Simulation summary

Calculations on Mg3SiO4F2 (space group Pnma) with r2SCAN yield a calculated band gap of 6.12 eV.
With DD-RSH-CAM with spin-orbit coupling, we obtain for SnInLiTe4 (space group No. 82) a calculated band gap of 1.53 eV.
Calculations on CsCuS (space group Cmcm) with HSE06 yield a calculated band gap of 2.77 eV.
Calculations on rubidium tetrafluoroaluminate (RbAlF4) (space group No. 127) with HSE06 yield a calculated band gap of 9.52 eV.
Calculations on silicon diselenide (SiSe2) (space group No. 122) with r2SCAN+rVV10 yield a calculated band gap of 2.75 eV. When SiSe2 (phase not stated) is measured, the band gap is 2.4 eV.
With r2SCAN+rVV10, we obtain for NbOBr3 (space group C2) a calculated band gap of 2.27 eV.
Calculations on Sr3Mn4Hg2P6 (space group C2/m) with HSE06 yield a calculated band gap of 0.96 eV.
With r2SCAN, we obtain for ZnK4O3 (space group No. 12) a calculated band gap of 1.70 eV.
With r2SCAN+D4, we obtain for ScSbO3 (space group No. 148) a calculated band gap of 3.28 eV.
Calculations on mercury telluride (HgTe) (space group No. 216) with HSE06 yield a calculated band gap of 0.00 eV. Measurements on it find a band gap of 0.0 eV (300 K).
With HSE06, we obtain for HfLi8O6 (space group No. 148) a calculated band gap of 7.16 eV.
Calculations on YAB (YAl3(BO3)4) (space group R32) with HSE06 yield a calculated band gap of 7.37 eV. In the lab, it shows an optical gap of 7.29 eV (vacuum-ultraviolet transmission cutoff).
With HSE06, we obtain for cubic barium titanate a calculated band gap of 3.25 eV. As measured, it has a band gap of 3.41 eV (thermal gap from high-temperature equilibrium conductivity (above 600 C), conductivity minimum vs PO2).
Calculations on ScIO6Se (space group No. 143) with HSE06 yield a calculated band gap of 4.68 eV.
Calculations on YAu2Cl7 (space group P1) with HSE06 yield a calculated band gap of 1.80 eV.
With DD-r2SCANH with spin-orbit coupling, we obtain for Hg2PbBr3Cl3 (space group No. 146) a calculated band gap of 2.72 eV.